Simulation summary

crystal	space group	case	theory	remark	result	measured
ordered Hf₀.₅Zr₀.₅O₂	Pmmn, orthorhombic	-	HSEsol	-	calculated lowest direct bandgap 5.774 eV	-
ordered Mg₀.₅Zn₀.₅O	P4/mmm, tetragonal	(001) in-plane biaxial strain of -3%	rigid-ion Morse (force field)	-	mean atomic volume 9.0 Å³/atom	-
TlInSeTe	Ima2, orthorhombic	-	DFT (PBE)	-	electron band mass 0.44 m₀	-
rubidium nickel chloride	P6₃/mmc, hexagonal	(0001) in-plane biaxial strain of -2.25%	rev-vdW-DF2+U	-	maximum site-projected spin moment 1.715 Bohr magnetons	unstrained RbNiCl3 (hexagonal, P63/mmc): ordered moment 1.5 μB (for Ni, 4.2 K)
ordered AlTa₀.₅Nb₀.₅O₄	Cm, monoclinic	-	PW91	doubtful: it includes the strain energy of another functional's geometry	formation energy per atom -3.05 eV/atom	-
Hg₂AsI	P3m1, trigonal	-	DFT (PBEsol)	-	formation energy per atom -0.06 eV/atom	-
Co₃NiSi₈	Cmmm, orthorhombic	pressure: 8 GPa	DFT (PBE)	-	D(E) averaged from about 0.4 eV below to about 0.4 eV above EF 0.264 states/eV per atom	-
HfSi₄C₅	P3m1, trigonal	-	DFT (PBEsol)	-	directionally averaged hole effective mass (harmonic mean) 0.785 m₀	-
silica	Ima2, orthorhombic	(001) in-plane biaxial strain of +1.6%	HSE06@PBE	-	calculated lowest direct bandgap 7.423 eV	unstrained SiO2 (P42/mnm): optical gap 8.75 eV (single crystal, 290 K, optical absorption threshold)
nickel antimonide	F4̄3m, cubic	-	DFT (r2SCAN)	doubtful: it includes the strain energy of another functional's geometry	relative total energy (P63/mmc phase taken as zero) 465.3 meV per atom	-
BaTaO₃	Pm3̄m, cubic	-	WC	-	D(E) averaged from about 0.2 eV below to about 0.2 eV above EF 0.227 states/eV per atom	-
HfZrVN₃	P3m1, trigonal	-	DFT (PBEsol)	doubtful	D(E) averaged from about 0.4 eV below to about 0.4 eV above EF 0.554 states/eV per atom	-
lutetium niobate	Cmmm, orthorhombic	-	DFT (PBE)	-	formation energy per atom -3.02 eV/atom	-
ordered Hf₀.₅Ti₀.₅NbN₂	P2/m, monoclinic	uniaxial [001] strain of +0.5%	DFT (PBEsol)	-	a 5.325 Å; b-axis lattice constant 3.076 Å; lattice parameter c 5.409 Å; density 9.299 g/cm3; mean nearest-neighbour (NN) spacing 2.163 Å; distance from titanium to the closest atom in its first coordination shell 2.141 Å	-
TiPtS₄	P2/m, monoclinic	pressure: 6 GPa	DFT (PBE)	-	mean atomic volume 17.6 Å³/atom	-
zinc-blende Si₀.₅Ge₀.₅	-	-	DFT (PBE)	-	calculated lowest direct bandgap 1.369 eV	-
Sn2ZrTiO6	P4mm	-	DFT (r2SCAN)	-	directionally averaged hole effective mass (harmonic mean) 0.546 m₀	-
pyrochlore yttrium hafnate	-	-	DFT (LDA)	-	density 7.832 g/cm3; mean nearest-neighbour (NN) spacing 2.097 Å; a 10.31 Å; average nearest-neighbor distance at the 6-coordinate Hf site 2.047 Å	-
ordered Zr₀.₅Ti₀.₅NbSi₂	Pmm2, orthorhombic	-	DFT (PBEsol)	doubtful: it includes the strain energy of another functional's geometry	formation energy per atom -0.49 eV/atom	-
In₃P₂Sb	I4̄m2, tetragonal	in the unit cell of In₃As₂Sb	DFT (PBEsol)	-	modulus of rigidity (Hill average) 25.61 GPa; Young's modulus E in the Hill approximation 63.33 GPa; elastic stiffness coefficient c11 78.40 GPa; elastic stiffness coefficient c12 14.43 GPa; elastic stiffness coefficient c13 27.90 GPa; elastic stiffness coefficient c33 63.51 GPa	-
GePbCSn	P3m1, trigonal	-	MACE-MPA-0 (machine-learned potential)	-	mean atomic volume 23.3 Å³/atom	-
tausonite (strontium titanate)	-	uniaxial [111] strain of +2.4%	PBE+U	-	calculated Eg 1.94 eV	unstrained SrTiO3 (Pm-3m): band gap 3.2 eV (powder, photoelectrochemical photocurrent spectrum)
half-Heusler TiPtGe	F4̄3m, cubic	(111) in-plane biaxial strain of -1%	hybrid DFT (HSE06)	-	calculated Eg 1.63 eV	-
Ca₂OsGaO₆	Fm3̄m, cubic	-	MACE-MPA-0 (machine-learned potential)	not the ground state	mean atomic volume 11.9 Å³/atom	-
Sc₂AlN₃	P3̄m1, trigonal	-	DFT (PBEsol)	-	mean atomic volume 10.2 Å³/atom	-
ordered Ge₀.₂₅Si₀.₇₅	Pmn2₁, orthorhombic	+3% biaxial strain in (010), no Poisson relaxation	SevenNet-l3i5 (machine-learned potential)	-	energy relative to the unstrained structure 22.03 meV per atom; mean in-plane stress (negative in compression) 5.167 GPa	-
Ge₂N₂O	Cmc2₁, orthorhombic	-	DFT (PBEsol)	without LO-TO splitting	top zone-centre optical mode 881 1/cm	-
ZrSnSe₂S₂	-	two-dimensional crystal	DFT (PBE)	-	a 3.733 Å; b-axis lattice constant 6.637 Å; mean nearest-neighbour (NN) spacing 2.588 Å; distance between the outermost atomic planes 3.102 Å	-
HfMo₃N₄	C2/m, monoclinic	uniaxial [100] strain of +3.6%	DFT (PBE)	-	a 12.91 Å; b-axis lattice constant 2.909 Å; lattice parameter c 5.022 Å; density 10.10 g/cm3; mean nearest-neighbour (NN) spacing 2.197 Å; distance from molybdenum to the closest atom in its first coordination shell 2.176 Å	-
La₂CoAlO₆	P4/mmm, tetragonal	(100) in-plane biaxial strain of -1%	rSCAN	-	net spin moment 0.20 μB/atom	-
ordered Zr₀.₅Ti₀.₅O₂	P4̄m2, tetragonal	-	DFT (PBEsol)	-	mean atomic volume 10.4 Å³/atom	-
ordered ZnS₀.₅Te₀.₅	P4̄m2, tetragonal	-2.25% biaxial strain in (110), no Poisson relaxation	DFT (PBE)	-	electron band mass 0.13 m₀	-